Computed values

Experimentally, Ca2Fe2O5 (Pnma) has a volume of 12.40 Å³/atom (diffraction). According to rVV10, Ca2Fe2O5 [Pnma] has a volume of 12.6 Å³/atom.